Ba2CdWO6 in I4/m was studied in DFT (PBEsol), where its cell volume per atom equals 14 Å³/atom. ReB2 in R-3m was studied in DFT (r2SCAN), where its cell volume per atom equals 9 Å³/atom. Measurements on ReB2 (P63/mmc) find a volume of 9.08 Å³/atom (diffraction). orthorhombic Al2RhRu2Ti in #65 (-1.2% uniaxial strain parallel to [010]) was studied in DFT (r2SCAN), where its cell volume per atom equals 14 Å³/atom. monoclinic WMo3O12 in #8 (-1.2% isotropic strain within the (001) plane) was studied in vdW-DF, where its cell volume per atom equals 15 Å³/atom. Within DFT (PBEsol), cubic LaMg2Ca in #225 is found to have a cell volume per atom of 30 Å³/atom. A15 Nb3Si in #223 was studied in optB88-vdW, where its cell volume per atom equals 17 Å³/atom. In experiments on Nb3Si (Pm-3m), the volume is 18.79 Å³/atom (diffraction). Within DFT (LDA), monoclinic VCu2LiSeS3 in #8 is found to have a cell volume per atom of 20 Å³/atom. Within optB88-vdW, trigonal Sn2Zr4CN in #164 is found to have a cell volume per atom of 18 Å³/atom. Within rSCAN, cubic ZnLiP in #216 (at 12 GPa) is found to have a cell volume per atom of 14 Å³/atom. In the lab, ZnLiP (F-43m) at ambient pressure shows a volume of 16.08 Å³/atom (diffraction). Within rVV10, orthorhombic AgNCO in #63 (+0.8% isotropic strain within the (010) plane) is found to have a cell volume per atom of 15 Å³/atom. Ti2TaAl5 in Pmmm was studied in hybrid DFT (HSE06), where its cell volume per atom equals 16 Å³/atom. Within r2SCAN-L, orthorhombic Cd2Hg2MgS5 in #44 is found to have a cell volume per atom of 25 Å³/atom. ScPd2Ag in P4/mmm was studied in hybrid DFT (HSE06), where its cell volume per atom equals 16 Å³/atom. Within DFT (r2SCAN), trigonal Ba2H2O2ClBr in #156 is found to have a cell volume per atom of 23 Å³/atom. Within DFT (r2SCAN), tetragonal Ru4Ca3SrP4 in #107 is found to have a cell volume per atom of 22 Å³/atom. Within DFT (LDA), cubic AlMn in #221 (+1.6% isotropic strain within the (110) plane) is found to have a cell volume per atom of 12 Å³/atom. Within DFT (PBEsol), orthorhombic In4S4TeSe in #44 is found to have a cell volume per atom of 31 Å³/atom. Co2C in Pnnm was studied in DFT (PBEsol), where its cell volume per atom equals 9 Å³/atom. Experimentally, it has a volume of 9.38 Å³/atom (diffraction). orthorhombic Mo2ScB4 in #71 was studied in BEEF-vdW, where its cell volume per atom equals 10 Å³/atom. Within r2SCAN+D3(BJ), tetragonal Hf2SiPTe2 in #115 is found to have a cell volume per atom of 22 Å³/atom. Within PET-OMat-S (machine-learned potential), La4Hg3Zn in P4/mmm (at 8 GPa) is found to have a cell volume per atom of 26 Å³/atom. orthorhombic Ti4N3 in #65 (-2.25% uniaxial strain parallel to [010]) was studied in DFT (r2SCAN), where its cell volume per atom equals 11 Å³/atom. Within r2SCAN+rVV10+SOC, Pb2Ge3C in Cm (at 6 GPa) is found to have a cell volume per atom of 22 Å³/atom. Mg2AuIn in P4/mmm was studied in DFT (LDA), where its cell volume per atom equals 19 Å³/atom.